Calculated properties

Compound; Space group; System; Method; Result; experiment
GaAlN2; P4/mmm; -1.2% biaxial strain in the (001) plane; PBEsol+D3; "energy relative to the unstrained cell 3.758 meV/atom; mean in-plane stress, positive in tension -5.965 GPa"; -
wurtzite cadmium(II) telluride; -; -; Stillinger-Weber (force field); volume 34.0 Å³ per atom; CdTe (F-43m): volume 34.01 Å³/atom (diffraction)
InBN2; P-4m2; -0.5% biaxial strain in the (001) plane; GW (G0W0 from PBEsol); calculated band gap 1.65 eV; -
antifluorite dilithium telluride; -; -; DFT (PBEsol); "hole mass (harmonic mean over directions) 0.447 m_e; shear modulus (Hill average) 18.76 GPa; Young's modulus (Hill average) 45.85 GPa; elastic constant C11 48.20 GPa; elastic constant C12 17.10 GPa; elastic constant C44 21.28 GPa"; -